First-principles data

formula, space group, case, theory, remark, result, measured
monoclinic hafnium lead selenide Hf5PbSe8, C2/m, -, rMS-RPBEl, -, density of electronic states g(E) within roughly 0.4 eV on either side of the Fermi level 0.441 states/eV per atom, -
monoclinic V-Fe compound V3Fe2, C2/m, -, PBEsol, -, density of electronic states g(E) within roughly 0.4 eV on either side of the Fermi level 1.282 states/eV per atom; shear modulus (VRH average) 102.3 GPa; E_Hill 269.3 GPa; highest zone-center phonon frequency of the computed cell 313.7 1/cm; polycrystalline Poisson's ratio ν (Hill average) 0.317; longitudinal wave velocity of the polycrystalline aggregate 7.086 km s⁻¹, -
orthorhombic Ni-Cu-Sn compound Ni2Cu7Sn3, Imm2, -, r2SCAN, -, density of electronic states g(E) within roughly 0.4 eV on either side of the Fermi level 0.344 states/eV per atom, -
orthorhombic GeBi3O7, C2221, with the lattice vectors of SnBi3O7, r2SCAN, "doubtful: the average over energy may be far from the value at the Fermi level itself, and can even change the other way", density of electronic states g(E) within roughly 0.4 eV on either side of the Fermi level 0.304 states/eV per atom, -
Ta8Ru3Cu5, P4mm, -, optB86b-vdW, -, density of electronic states g(E) within roughly 0.4 eV on either side of the Fermi level 0.582 states/eV per atom, -
trigonal Ta-Mo-Fe compound TaMoFe4, P-3m1, (0001) plane strained biaxially by -1.2%, PBEsol, doubtful, density of electronic states g(E) within roughly 0.4 eV on either side of the Fermi level 1.255 states/eV per atom; degree of spin polarisation around EF 6.00 %; maximum spin magnetic moment on a single atom 1.008 μB; strain energy per atom 6.026 meV/atom; mean biaxial stress (tension positive) -6.743 GPa, -
trigonal Ir-Al compound Ir5Al7, P3m1, with the lattice vectors of Ir5Co7, r2SCAN, -, density of electronic states g(E) within roughly 0.4 eV on either side of the Fermi level 0.382 states/eV per atom, -
Ta5WRu6, Immm, -, BLYP, -, density of electronic states g(E) within roughly 0.4 eV on either side of the Fermi level 0.550 states/eV per atom, -
tetragonal lanthanum iridium oxide La2IrO5, I4/m, (100) plane strained biaxially by -0.8%, optB88-vdW, -, density of electronic states g(E) within roughly 0.4 eV on either side of the Fermi level 0.594 states/eV per atom, -
orthorhombic cadmium lead copper oxide CdPbCu4O6, Pmm2, -, LDA, -, density of electronic states g(E) within roughly 0.4 eV on either side of the Fermi level 0.335 states/eV per atom, -
trigonal NbSn4S8Se2, P3m1, -, r²SCAN+rVV10, -, density of electronic states g(E) within roughly 0.4 eV on either side of the Fermi level 0.153 states/eV per atom, -
rhombohedral Ag-Al-Ga compound Ag9Al5Ga, R3, -, BLYP, doubtful, density of electronic states g(E) within roughly 0.4 eV on either side of the Fermi level 0.262 states/eV per atom, -
trigonal bismuth sulfide BiS, P-3m1, +3.6% [1-100]/[0001] shear strain, rev-vdW-DF2, doubtful, density of electronic states g(E) within roughly 0.4 eV on either side of the Fermi level 0.161 states/eV per atom, -
cubic La2SbSe, Fd-3m, -, r2SCAN, -, density of electronic states g(E) within roughly 0.4 eV on either side of the Fermi level 0.443 states/eV per atom, -
orthorhombic Ti2Mn2Ir2GaSi, C222, parallel spin configuration, r2SCAN, -, density of electronic states g(E) within roughly 0.4 eV on either side of the Fermi level 0.538 states/eV per atom; degree of spin polarisation around EF -72.43 %; maximum spin magnetic moment on a single atom 0.620 μB, -
tetragonal uranium palladium antimonide UPdSb2, P4/nmm, (001) plane strained biaxially by +3%, LDA, -, density of electronic states g(E) within roughly 0.4 eV on either side of the Fermi level 1.928 states/eV per atom; maximum spin magnetic moment on a single atom 1.800 μB, -
orthorhombic lanthanum bismuth telluride La2BiTe, Cmme, -, HSE06, -, density of electronic states g(E) within roughly 0.4 eV on either side of the Fermi level 0.409 states/eV per atom, -
hexagonal uranium iridium germanide UIr6Ge6, P6/mmm, -, HSE12, not the ground state, density of electronic states g(E) within roughly 0.4 eV on either side of the Fermi level 0.201 states/eV per atom; degree of spin polarisation around EF -4.97 %; maximum spin magnetic moment on a single atom 1.864 μB, -
orthorhombic Ta-Ti-Ir compound TaTiIr10, Pmmm, (001) plane strained biaxially by -2%, MS-B86bl, -, density of electronic states g(E) within roughly 0.4 eV on either side of the Fermi level 0.733 states/eV per atom, -
monoclinic Pd-Ag-Au compound Pd4AgAu2, C2, "ordered, space group Imm2", LDA, -, density of electronic states g(E) within roughly 0.4 eV on either side of the Fermi level 1.100 states/eV per atom, -
monoclinic Ag-Au-Cu-Sn compound AgAu7CuSn2, Cm, -2.25% [100] uniaxial strain, HSE06, -, density of electronic states g(E) within roughly 0.4 eV on either side of the Fermi level 0.268 states/eV per atom; strain energy per atom 0.789 meV/atom; uniaxial stress (tension positive) -0.700 GPa, -
Zr2ScFe2Cu, I4mm, +2.4% biaxial strain in the (110) plane, PBEsol, -, density of electronic states g(E) within roughly 0.4 eV on either side of the Fermi level 0.767 states/eV per atom; strain energy per atom 13.35 meV/atom; mean biaxial stress (tension positive) 5.771 GPa, -
tetragonal Cr-Al compound CrAl4, I4/m, ferromagnetic (001) planes stacked antiferromagnetically, PBEsol, -, density of electronic states g(E) within roughly 0.4 eV on either side of the Fermi level 0.535 states/eV per atom; maximum spin magnetic moment on a single atom 0.760 μB; E − E(FM start) 1.10 meV per Cr atom, -
monoclinic niobium ruthenium oxide NbRu3O8, C2/m, pressure: 20 GPa, WC, doubtful: it relaxed to a cell whose proportions differ from the given one's by over 8%, density of electronic states g(E) within roughly 0.4 eV on either side of the Fermi level 0.561 states/eV per atom, -
L10 PtFe, P4/mmm, "(001)-plane biaxial strain: +1.6%, cell clamped out of plane", PBEsol, not the ground state, density of electronic states g(E) within roughly 0.4 eV on either side of the Fermi level 1.195 states/eV per atom; maximum spin magnetic moment on a single atom 2.983 μB; strain energy per atom 8.820 meV/atom; mean biaxial stress (tension positive) 7.362 GPa, "PtFe (P4/mmm): ordered moment 2.8 μB (for Fe, by neutron diffraction, on a bulk sample)"
MoC, P63/mmc, on the lattice of MoN, HSE06, -, density of electronic states g(E) within roughly 0.4 eV on either side of the Fermi level 0.264 states/eV per atom; shear modulus (VRH average) 245.1 GPa; E_Hill 622.2 GPa; polycrystalline Poisson's ratio ν (Hill average) 0.269; longitudinal wave velocity of the polycrystalline aggregate 9.225 km s⁻¹; shear sound speed (polycrystalline) 5.184 km s⁻¹, "unstrained MoC (phase not stated): Poisson's ratio 0.2038 (298 K, sample density 7.60 g/cm3, not fully dense)"
orthorhombic Fe-Ru-Zn compound FeRuZn6, Cmcm, +0.75% [010]/[001] shear strain, PBEsol, -, density of electronic states g(E) within roughly 0.4 eV on either side of the Fermi level 0.360 states/eV per atom; maximum spin magnetic moment on a single atom 2.060 μB; strain energy per atom 0.200 meV/atom; τ_shear 0.656 GPa, -
rhombohedral Y-Hg-Al compound Y3Hg2Al7, R-3m, -, PBEsol, -, density of electronic states g(E) within roughly 0.4 eV on either side of the Fermi level 0.356 states/eV per atom, -
monoclinic Sn4Zn2S3Se3, C2/m, pressure: 3 GPa, AM05, -, density of electronic states g(E) within roughly 0.4 eV on either side of the Fermi level 0.128 states/eV per atom, -
Pt2Al, Pmma, -1.5% biaxial strain in the (001) plane, r2SCAN, -, density of electronic states g(E) within roughly 0.4 eV on either side of the Fermi level 0.221 states/eV per atom; strain energy per atom 8.137 meV/atom; mean biaxial stress (tension positive) -6.015 GPa, -
L10-ordered PdFe, -, -, PBEsol, not the ground state, density of electronic states g(E) within roughly 0.4 eV on either side of the Fermi level 1.268 states/eV per atom; maximum spin magnetic moment on a single atom 2.875 μB; MAE (positive for easy axis) 0.028 meV/atom; K_MCA (> 0 for an easy axis) 0.347 MJ/m³; atomic orbital magnetic moment (most magnetic element) 0.111 μB, "ordered moment 3.01 μB (for Fe, extrapolated from room temperature to 0 K, by neutron diffraction), magnetic anisotropy constant 1.8 MJ/m³"
Ir4Mn, C2/m, at 8 GPa, WC, -, density of electronic states g(E) within roughly 0.4 eV on either side of the Fermi level 0.916 states/eV per atom; maximum spin magnetic moment on a single atom 2.007 μB, -